First-principles data

WVSi₄ in I4₁/amd
functional: DFT (PBEsol)
E_form: -0.50 eV per atom

MnV₂RuO₆ in R3
functional: PET-OMat-S (machine-learned potential)
average volume per atom: 11.0 Å^3/atom

ZrSSe, 2D sheet
functional: DFT (LDA)
remark: doubtful
ionization potential: 5.87 eV

BiNbBr₈ in C2/m, +1.5% equibiaxial strain in (001)
functional: PBE+D3(BJ)
distance from Bi to its farthest first-shell neighbor: 2.931 angstrom
strain component in the direction normal to (001): -1.055 %

Ga5Al2P2As5 in R3m
functional: DFT (PBEsol)
crystal density: 4.526 g/cm³
⟨dNN⟩: 2.412 angstrom
length of lattice vector a: 3.961 angstrom
lattice constant c: 67.98 angstrom
⟨dNN⟩ (Ga site, 4-fold coordination): 2.420 angstrom

Ti₄CrN₅ in R3̄m, at a pressure of 12 GPa
functional: DFT (r2SCAN)
near-Fermi-level density of states (DOS, window half-width ≈ 0.2 eV): 0.376 states/eV per atom
spin polarisation of the electronic states near the Fermi level: -9.61 %
max. atomic spin moment ms: 2.488 μ_B

HfZrTi₂O₈ in C222
functional: GLLB-SC
remark: doubtful
electron band mass: 1.07 m₀

CrTiNbN₃ in P3̄m1, P3̄m1 configuration, 33% heteroatomic pairs
functional: WC
magnetic moment: 0.37 μB per atom

Ba₂TaSnO₆ in P4/mmm
functional: MACE-MPA-0 (machine-learned potential)
remark: without LO-TO splitting
ω_max(Γ): 621 1/cm

TiTaW in Imma, uniaxially strained by -2.4% along [001]
functional: DFT (PBEsol)
average volume per atom: 16.5 Å^3/atom

PdAu in R3̄m, -0.5% equibiaxial strain in (0001)
functional: EAM (force field)
average volume per atom: 15.8 Å^3/atom

perovskite barium zirconium sulfide
functional: hybrid DFT (HSE06)
computed minimum direct energy gap: 1.598 eV
measured: band gap 1.92 eV (single crystal, 295 K, band-to-band photoluminescence)

HfSiC₂ in P6₃mc, uniaxially strained by +1.5% along [112̄0]
functional: DFT (PBEsol)
energy difference ΔE with respect to the unstrained lattice: 1.917 meV atom⁻¹
uniaxial stress (tension positive): 3.162 GPa

spherocobaltite (cobalt carbonate)
functional: B3LYP
computed minimum direct energy gap: 4.598 eV
max. atomic spin moment ms: 2.632 μ_B

Pb₂BiTaO₆ in P4/mmm
functional: SevenNet-0 (machine-learned potential)
average volume per atom: 15.7 Å^3/atom

In₇BAs₈ in Pmm2
functional: PET-OMAD-S (machine-learned potential)
remark: without LO-TO splitting
ω_max(Γ): 535 1/cm

ZrGe₂SiTe₈ in C2/m
functional: SevenNet-0 (machine-learned potential)
remark: doubtful: it relaxed to a cell whose proportions differ from the given one's by over 8%
Voigt–Reuss–Hill shear modulus: 10.52 GPa
E_VRH: 28.79 GPa

WMoS₂Se₂ in P6̄m2
functional: LDA (VWN)
electron band mass: 0.49 m₀

GeSi₅C₆ in P3m1
functional: DFT (r2SCAN)
average volume per atom: 10.6 Å^3/atom

Ba₂RuTaO₆ in P4/mmm, +2% equibiaxial strain in (001)
functional: hybrid DFT (HSE06)
max. atomic spin moment ms: 0.783 μ_B

wurtzite cadmium selenide
functional: DFT (PBE)
electron band mass: 0.06 m₀
measured: electron mass 0.13 m_e (at Γ)

AlGa3Sb3As in Cm
functional: DFT (PBE)
average volume per atom: 28.7 Å^3/atom

In₆N₅P in P3m1
functional: PET-OMat-S (machine-learned potential)
average volume per atom: 17.5 Å^3/atom

TaCu in C2/m, +1% biaxial strain in the (010) plane
functional: DFT (PBE)
distance from Cu to its farthest first-shell neighbor: 3.236 angstrom
strain component in the direction normal to (010): -1.182 %